At the RPBE level, Hf2MnCo intermetallic (P4/mmm) (P4/mmm order with 33% unlike pairs) shows a density of states N(E) averaged over approximately EF ± 0.4 eV of 0.680 states/eV per atom.

At the PBE level, Mg2AuAg intermetallic (Fm-3m) shows a density of states N(E) averaged over approximately EF ± 0.2 eV of 0.276 states/eV per atom and a mean Fermi velocity ⟨vF⟩ of 12.57 10⁵ m/s.

According to PBE, hexagonal Ta5Si3 (P63/mcm) (+1% biaxial strain in the (0001) plane) has a strain along the (0001) plane normal of -0.549 %.

Measurements on BaZrO3 (Pm-3m) find a volume of 14.73 Å³/atom (diffraction). At the LDA level, cubic BaZrO3 shows a volume per atom of 14.3 Å^3/atom.

Measurements on unstrained LaVO3 (phase not stated) find an ordered moment of 1.3 μB (for V, C-type antiferromagnetic phase, approximate). At the AM05 level, the lanthanum vanadium oxide LaVO3 (R-3c) (+4.5% shear strain between [11-20] and [1-100]) shows a density of states N(E) averaged over approximately EF ± 0.2 eV of 0.572 states/eV per atom, a spin polarisation in the vicinity of the Fermi level of 88.83 % and a largest on-site spin moment of 1.656 Bohr magnetons.

According to r2SCAN, Sn3S2Se (P-3m1) has a bulk modulus of 56 GPa.

At the PBE+rVV10L level, the vanadium niobium oxide VNbO4 (I-4m2) (spins alternating (110) planes) (remark: doubtful: it includes the strain energy of another functional's geometry) shows an energy difference E − EFM (reference initialized as FM) of 133.0 meV per V atom.

According to mBJ, Ni4TiSiO8 (F-43m) (on the lattice of Ni4TiGeO8) has a magnetic moment of 0.57 μB/atom.

According to PBE+D3(BJ), Ga2AlSb3 (P63mc) has a volume per atom of 29.2 Å^3/atom.

At the PBE level, the gallium carbide GaC6 (P6/mmm) shows a density of states N(E) averaged over approximately EF ± 0.2 eV of 0.273 states/eV per atom.

At the PBEsol level, NiCu2Zn intermetallic (P4/mmm) (-1% biaxial strain in the (001) plane) shows a strain along the (001) plane normal of 1.171 %.

According to r2SCAN, NaVGe2O6 (C2/c) has a magnetic moment of 0.20 μB/atom.